Within PBE, BiGaPd4Y4 (#83) (remark: doubtful) is found to have a lattice parameter a of 7.659 Å, a lattice parameter c of 3.794 Å and a mean distance between the gallium site and the 4 closest atoms of 2.948 Å. KSbO3 (Pnma) (+1.2% biaxial strain in the (100) plane) was studied in PBEsol, where its lattice parameter a equals 5.592 Å, its lattice constant b equals 8.061 Å, its lattice parameter c equals 5.708 Å, its D_calc equals 5.392 g/cm³, its mean nearest-neighbor separation equals 2.145 Å and its minimum first-shell distance around Sb equals 2.001 Å. Within PBEsol, Li3Fe3Se4 (#8) is found to have a lattice parameter a of 9.892 Å, a lattice constant b of 9.421 Å, a lattice parameter c of 3.768 Å, a D_calc of 4.774 g/cm³, a mean nearest-neighbor separation of 2.412 Å and a β angle of the conventional unit cell of 92.58 °. V4Co4Ge7 (#139) was studied in PBE, where its lattice parameter a equals 12.64 Å and its lattice parameter c equals 5.025 Å. Within PBE, a two-dimensional (2D) nanosheet of MoSnS2Se2 is found to have a lattice parameter a of 3.439 Å, a lattice constant b of 6.443 Å, a mean nearest-neighbor separation of 2.501 Å and a separation of the outermost nuclei along the surface normal of 3.282 Å. Within PBE, ScBa2SbO6 (#225) is found to have a lattice parameter a of 8.290 Å, a D_calc of 6.265 g/cm³ and a mean nearest-neighbor separation of 2.214 Å. Experiment gives it a = 8.2 Å (powder X-ray diffraction). Experiment gives ScBa2SbO6 (tetragonal) a density of 6.54 g/cm³. MoNi (P4/mmm) (-0.8% biaxial strain in the (001) plane) was studied in r²SCAN, where its lattice parameter a equals 2.602 Å, its lattice parameter c equals 3.802 Å, its D_calc equals 9.977 g/cm³, its mean nearest-neighbor separation equals 2.602 Å, its minimum first-shell distance around Ni equals 2.602 Å and its largest Ni–ligand distance in the first coordination shell equals 2.646 Å. Within r2SCAN+D3(BJ), Sn5MgO6 (#8) (under an applied pressure of 5 GPa) is found to have a lattice parameter a of 10.23 Å, a lattice constant b of 5.287 Å, a lattice parameter c of 6.898 Å, a D_calc of 6.439 g/cm³, a mean nearest-neighbor separation of 2.092 Å and a minimum first-shell distance around O of 1.980 Å. Within PBE, Ti3LiO4 (#65) (under an applied pressure of 20 GPa) is found to have a lattice parameter a of 5.875 Å, a lattice constant b of 8.072 Å, a lattice parameter c of 2.866 Å, a D_calc of 5.242 g/cm³ and a mean nearest-neighbor separation of 1.985 Å. CoRbCsF4 (#62) was studied in PBE+U, where its lattice parameter a equals 8.340 Å, its lattice constant b equals 6.546 Å and its lattice parameter c equals 11.19 Å. A sheet of CuScAsCl was studied in LDA, where its lattice parameter a equals 3.727 Å, its mean nearest-neighbor separation equals 2.425 Å and its separation of the outermost nuclei along the surface normal equals 3.962 Å. Y2FeAlO6 (P4/mmm) (at 12 GPa) was studied in PBE, where its lattice parameter a equals 3.662 Å, its lattice parameter c equals 7.375 Å, its D_calc equals 5.987 g/cm³, its mean nearest-neighbor separation equals 1.981 Å and its mean distance between the yttrium site and the 12 closest atoms equals 2.596 Å. Within PBE, NiAs-type BiPt is found to have a lattice parameter a of 4.429 Å, a lattice parameter c of 5.571 Å, a D_calc of 14.18 g/cm³ and a mean nearest-neighbor separation of 2.849 Å. As measured, BiPt (P63/mmc) has a = 4.314, c = 5.493 Å (295 K, powder X-ray diffraction). Within PBEsol, CaBrCl (P2/m) (+2.4% biaxial strain in the (001) plane) is found to have a lattice parameter a of 6.683 Å, a lattice constant b of 4.324 Å, a lattice parameter c of 6.299 Å, a D_calc of 2.844 g/cm³, a mean nearest-neighbor separation of 2.780 Å and a minimum first-shell distance around Br of 2.876 Å. Within PBEsol, Bi2VSr (#139) (-0.5% (001) biaxial strain) is found to have a lattice parameter a of 4.523 Å, a lattice parameter c of 22.55 Å, a D_calc of 8.014 g/cm³, a mean nearest-neighbor separation of 3.069 Å, a minimum first-shell distance around Bi of 2.809 Å and a largest Bi–ligand distance in the first coordination shell of 3.483 Å. Within r²SCAN, W3Ti2NbN6 (#156) is found to have a lattice parameter a of 2.872 Å, a lattice parameter c of 16.94 Å, a D_calc of 11.31 g/cm³, a mean nearest-neighbor separation of 2.165 Å, a minimum first-shell distance around Ti of 2.127 Å and a largest Ti–ligand distance in the first coordination shell of 2.130 Å. VNiKO4 (#148) was studied in PBE+U, where its lattice parameter a equals 5.102 Å and its lattice parameter c equals 28.92 Å. MgZnO2 (P3m1) was studied in PBE, where its lattice parameter a equals 3.298 Å, its lattice parameter c equals 5.202 Å, its D_calc equals 4.125 g/cm³ and its mean nearest-neighbor separation equals 1.995 Å. NbN (#225) was studied in r²SCAN, where its lattice parameter a equals 4.411 Å, its D_calc equals 8.273 g/cm³ and its mean nearest-neighbor separation equals 2.206 Å. In the lab, it shows a = 4.39 Å (cubic, 298 K) and a density of 8.47 g/cm³ (cubic, 298 K). A two-dimensional (2D) nanosheet of WNbS2Se2 (uniaxially strained by +0.5% along a shortest lattice vector) was studied in PBEsol, where its lattice parameter a equals 3.311 Å, its lattice constant b equals 5.711 Å, its mean nearest-neighbor separation equals 2.452 Å, its separation of the outermost nuclei along the surface normal equals 3.243 Å, its minimum first-shell distance around W equals 2.394 Å and its largest W–ligand distance in the first coordination shell equals 2.544 Å. Within PBEsol, a two-dimensional (2D) nanosheet of Ga4In2Se3S3 (uniaxially strained by +6% along a shortest lattice vector) is found to have a lattice parameter a of 3.962 Å, a lattice constant b of 19.14 Å, a mean nearest-neighbor separation of 2.416 Å, a separation of the outermost nuclei along the surface normal of 4.878 Å, a largest Ga–ligand distance in the first coordination shell of 2.605 Å and an in-plane lateral strain of -1.604 %. Within PBEsol, K2As2SnS6 (P-3) (+0.75% uniaxial strain along [11-20]) is found to have a lattice parameter a of 6.656 Å, a lattice parameter c of 7.209 Å, a D_calc of 3.219 g/cm³, a mean nearest-neighbor separation of 2.466 Å, a minimum first-shell distance around S of 2.277 Å and a largest S–ligand distance in the first coordination shell of 2.571 Å. As measured, unstrained K2As2SnS6 (P-3) has a = 6.717, c = 7.204 Å (293 K, diffraction). As measured, unstrained K2As2SnS6 (phase not stated) has a density of 3.18 g/cm³ (calculated from X-ray cell). fluorite-type CoSi2 (#225) (under an applied pressure of 1.5 GPa) was studied in r²SCAN, where its lattice parameter a equals 5.300 Å, its D_calc equals 5.135 g/cm³, its mean nearest-neighbor separation equals 2.295 Å, its minimum first-shell distance around Co equals 2.295 Å, its largest Co–ligand distance in the first coordination shell equals 2.295 Å and its volume change equals -0.745 %. Measurements on CoSi2 (CaF2 structure, Fm-3m) at ambient pressure find a = 5.356 Å (298 K). Measurements on CoSi2 (cubic, Fm-3m) at ambient pressure find a density of 4.95 g/cm³. Within PBE+D3(BJ), CdI2-type PtSe2 is found to have a lattice parameter a of 3.773 Å, a lattice parameter c of 4.806 Å, a D_calc of 9.894 g/cm³, a mean nearest-neighbor separation of 2.526 Å, a minimum first-shell distance around Pt of 2.526 Å and a largest Pt–ligand distance in the first coordination shell of 2.526 Å. Experiment gives it a = 3.724, c = 5.062 Å (trigonal, C6) and a density of 9.53 g/cm³. Within PBE, Co3Cu5 (#187) is found to have a lattice parameter a of 4.049 Å, a lattice parameter c of 7.115 Å, a D_calc of 8.130 g/cm³ and a mean nearest-neighbor separation of 2.320 Å. Within PBE+U, CoMn3Cs4F12 (#166) is found to have a lattice parameter a of 6.308 Å and a lattice parameter c of 30.99 Å. Within r²SCAN, ordered SrHf0.5Ti0.5O3 (#25) is found to have a lattice parameter a of 4.026 Å, a lattice constant b of 7.971 Å, a lattice parameter c of 4.057 Å, a D_calc of 6.346 g/cm³, a mean nearest-neighbor separation of 2.103 Å and a minimum first-shell distance around Sr of 2.713 Å. Within PBEsol, ordered Sn0.25Si1.75GeC (#156) is found to have a lattice parameter a of 3.529 Å, a lattice parameter c of 23.70 Å, a D_calc of 4.246 g/cm³ and a mean nearest-neighbor separation of 2.067 Å. Cs2RbCo3F9 (P63/mmc) was studied in PBE+U, where its lattice parameter a equals 6.134 Å and its lattice parameter c equals 14.79 Å. CuAg2Co (#40) (-1% [010] uniaxial strain) was studied in PBEsol, where its lattice parameter a equals 4.333 Å, its lattice constant b equals 9.454 Å, its lattice parameter c equals 5.431 Å, its D_calc equals 10.10 g/cm³, its mean nearest-neighbor separation equals 2.563 Å and its minimum first-shell distance around Cu equals 2.486 Å. Within PBEsol, AlIn6P5As2 (#160) is found to have a lattice parameter a of 4.152 Å, a lattice parameter c of 71.34 Å, a D_calc of 4.773 g/cm³, a mean nearest-neighbor separation of 2.527 Å, a minimum first-shell distance around In of 2.536 Å and a largest In–ligand distance in the first coordination shell of 2.624 Å. delafossite TaCuN2 (-3% [1-100] uniaxial strain) was studied in r²SCAN, where its lattice parameter a equals 3.077 Å, its lattice parameter c equals 17.54 Å, its D_calc equals 9.271 g/cm³, its mean nearest-neighbor separation equals 1.907 Å, its minimum first-shell distance around Cu equals 1.851 Å and its largest Cu–ligand distance in the first coordination shell equals 1.851 Å. Experiment gives unstrained TaCuN2 (R-3m) a = 3.136, c = 17.438 Å (powder).